r2SCAN+rVV10 gives SrZrN₂ [R3̄m] an energy of formation of -1.64 eV per atom.
r2SCAN+rVV10 predicts that BeCN₂ [Pnma] has a density of 2.65 g/cm³, an energy above competing phases of 51 meV/atom and a cohesive energy of 5.89 eV/atom.
When ZrTe5 (Cmcm) is measured, the density is 6.102 g/cm³ (X-ray lattice constants). r2SCAN+rVV10 gives zirconium pentatelluride (ZrTe₅) [Cmcm] a density of 5.95 g/cm³, an energy above competing phases of -19 meV/atom, a cohesive energy of 3.66 eV/atom and a states at Fermi level of 0.03 per eV per atom.
r2SCAN gives BaPd₂Ga₂ [I4/mmm] a net moment of 0.00 μB per atom.
HSE (33% exact exchange) with charged-cell correction gives ZnO grown in a hydrogen ambient (10^0 bar, 1000 °C, anion share 0.83) with Li at a doping level of 10^15.3 cm⁻³ and given a post-growth anneal at 900 °C (remark: hydrogen from H2 or its compound with the anion, whichever gives it the lower chemical potential) an acceptor level of 0.499 eV.
r2SCAN-D4 gives chabazite-type SiGeO₄ with 10 bridging CH₂ groups a binding of H2O of 48.9 kJ/mol and a density of 2.04 g/cm³.
In the lab, Be2SiO4 (R-3) shows a band gap of 8.5 eV (single crystal, 300 K, estimate from VUV reflection and luminescence excitation spectra). HSE06 predicts that beryllium silicate (Be₂SiO₄) [I4̄2d] has a computed band gap of 8.05 eV.
HSE (33% exact exchange) defect energies in mass action predicts that GaSb grown in a hydrogen ambient (10^−1 bar, 700 °C, anion share 0.8) with Zn at a doping level of 10^20.1 cm⁻³ and given a post-growth anneal at 400 °C (remark: in holes, at the solubility limit) has a log10 of the doping limit per cm³ of 20.53.
r2SCAN predicts that a boron interstitial defect (Bᵢ) in L12 LaPd₃ has a binding energy of one added B atom of 0.85 eV, a volume that one added B atom takes up of 7.5 Å³ and a change of the cell's net moment with one B atom added of 0.00 μB.
r2SCAN gives Nd3CuAl5 [P-6] (no spin) a volume of 22.1 Å³ per atom.
PBE predicts that NaW₂P₃ [P6₃/mmc] has a volume of 16.8 Å³ per atom.
HSE06 predicts that Na₂RaSrAs₂ [P4/nmm] has a computed band gap of 1.03 eV.
r2SCAN predicts that NbPtAu [I4mm] has a net moment of 0.00 μB per atom.
HSE06 predicts that RbLaS2 [R-3m] has a computed least direct gap of 3.78 eV.
r2SCAN gives the ScRh₃B₂(202̄1) surface [P6/mmm] a surface energy of 2.00 J/m².
Measurements on TiN (Fm-3m) find a work function of 4.6 eV. PBE predicts that the rock salt titanium nitride(100) surface [Fm3̄m] has a work function of 2.90 eV.
PBE segregation energy in McLean's isotherm gives 0.22% Zr-doped Cu with 60 nm grains and Σ5(310) GBs a solute left in the grains of 0.029 at%.
r2SCAN gives NaBaAl₄O₆N [P31c] an energy of formation of -2.90 eV per atom.
Measurements on BiCoO3 (tetragonal, P4mm) find an ordered moment of 2.93 μB (for Co, 300 K). r2SCAN+U predicts that bismuth cobaltite (BiCoO₃) [Pnma] has a largest atomic moment of 2.90 μB, a magnetisation of 0.00 T and a lead of parallel spins over the best other order of -40 meV per magnetic atom.
r2SCAN predicts that RaCaSbH [P4/nmm] has a density of 5.54 g/cm³, an energy above competing phases of 30 meV/atom and a cohesive energy of 3.09 eV/atom.
r2SCAN predicts that the La₂Co(001) surface [I4/mcm] has a surface energy of 0.89 J/m².
Experimentally, KPF6 (phase not stated) has a formation enthalpy of -2350.6 kJ/mol, or -3.0453 eV/atom. r2SCAN predicts that KPF6 [R-3] has an energy of formation of -3.03 eV per atom.
r2SCAN+rVV10 predicts that KAcSiSe₄ [P2₁] has an energy of formation of -1.52 eV per atom.
r2SCAN+rVV10 predicts that K₆CuAsO₂ [Cmmm] has an energy of formation of -0.90 eV per atom.
r2SCAN+rVV10 predicts that CsPaO₃ [Cmmm] has a volume of 18.4 Å³ per atom.
r2SCAN gives La₃Ni₄ [R3̄m] a volume of 23.3 Å³ per atom.
r2SCAN gives ordered CoGa₀.₅Al₀.₅ [Fm3̄m] a largest atomic moment of 0.69 μB, a magnetisation of 0.00 T, a size of the spin polarisation at Fermi level of 0.0 % and a lead of parallel spins over the best other order of -31.9 meV per magnetic atom.
VASP (PBE) gives a 1 µm layer of doped (1 × 10¹⁵/cm³) AlP a breakdown voltage of 57.2 V, an electrons' ionisation threshold of 3.20 eV and an electrons' drift velocity at breakdown of 0.830 10⁷ cm/s.
r2SCAN predicts that Ca₃YNi₆ [P2/m] has a density of 5.30 g/cm³, an energy above competing phases of 37 meV/atom, a cohesive energy of 4.00 eV/atom and a states at Fermi level of 0.60 per eV per atom.
Experiment gives Li2SO4 (P21/c) a volume of 11.70 Å³/atom (diffraction). r2SCAN gives lithium sulfate (Li₂SO₄) [I4̄2d] a volume of 10.5 Å³ per atom.
PBEsol gives ZrNb₄Sn₂Si [I4/mcm] a density of 8.32 g/cm³ and a states at Fermi level of 0.43 per eV per atom.
optB86b-vdW predicts that Sc₂CCl₂ [R3̄m] has a density of 3.21 g/cm³ and an energy above competing phases of -44 meV/atom.